Computed values

## ferric titanate (Cmcm, #63)
HSE06 hybrid DFT results
computed E$_{g}$^dir: 3.56 eV
lab value: Fe2TiO5 (alloy, Cmcm): smallest direct gap = 2.16 eV (diffuse reflectance)

## U3O8(OH)2 (P-1)
HSE06 hybrid DFT results
computed E$_{g}$^dir: 4.07 eV
computed E$_{g}$ (with SOC): 3.64 eV
computed E$_{g}$^dir (with SOC): 3.75 eV

## PbLu$_{2}$Se$_{4}$ (Pnma, #62)
HSE06 hybrid DFT results
computed E$_{g}$^dir: 2.60 eV
computed E$_{g}$ (with SOC): 1.99 eV
computed E$_{g}$^dir (with SOC): 2.17 eV

## C8H20Cl4CuN2O4 (P21/c)
r²SCAN+rVV10 results
computed E$_{g}$^dir: 1.56 eV

## KYCdBr$_{6}$ (P$\bar{3}$1c, #163)
HSE06 hybrid DFT results
computed E$_{g}$^dir: 4.71 eV
computed E$_{g}$ (with SOC): 4.57 eV
computed E$_{g}$^dir (with SOC): 4.57 eV

## RbHg2AuCl8 (P-1)
r²SCAN+rVV10 results
computed E$_{g}$^dir: 1.77 eV
computed E$_{g}$ (with SOC): 1.75 eV

## hexagonal InGaO$_{3}$ (P6$_{3}$/mmc, #194)
HSE06 hybrid DFT results
computed E$_{g}$^dir: 3.51 eV
computed E$_{g}$ (with SOC): 3.28 eV
lab value: InGaO3 (β-Ga2O3 type, C2/m): band gap = 3.3 eV (approximate)

## C$_{14}$H$_{11}$NO$_{2}$ (P$\bar{1}$, #2)
HSE06 hybrid DFT results
computed E$_{g}$^dir: 3.50 eV
computed E$_{g}$ (with SOC): 3.43 eV

## Sr5Si2P6 (Pbam)
HSE06 hybrid DFT results
computed E$_{g}$^dir: 0.91 eV
computed E$_{g}$ (with SOC): 0.85 eV

## Sr2Ga2S5 (Pbca)
HSE06 hybrid DFT results
computed E$_{g}$^dir: 3.72 eV
computed E$_{g}$ (with SOC): 3.71 eV

## ordered Hg$_{0.25}$Cd$_{0.75}$S (P$\bar{4}$3m, #215)
GW (G0W0@r²SCAN) results
computed E$_{g}$^dir: 1.77 eV
quasiparticle weight at the valence band maximum: 0.76
QP weight at the CBM: 0.80
computed E$_{g}$ (with SOC): 1.77 eV
computed E$_{g}$^dir (with SOC): 1.77 eV

## Cu$_{5}$ZnO$_{8}$ (F$\bar{4}$3m, #216)
r2SCAN meta-GGA results
computed E$_{g}$^dir: 0.35 eV

## Cs2KTl3Cl6 (C2/m)
r²SCAN+rVV10 results
computed E$_{g}$^dir: 4.08 eV
computed E$_{g}$ (with SOC): 3.63 eV

## Li$_{4}$Ge (P2$_{1}$3, #198)
r2SCAN meta-GGA results
computed E$_{g}$^dir: 0.66 eV

## BaGe$_{7}$N$_{10}$ (Pc, #7)
HSE06 hybrid DFT results
computed E$_{g}$^dir: 3.92 eV
computed E$_{g}$ (with SOC): 3.83 eV

## LaOSe (Cmce, #64)
HSE06 hybrid DFT results
computed E$_{g}$^dir: 2.27 eV
computed E$_{g}$ (with SOC): 1.38 eV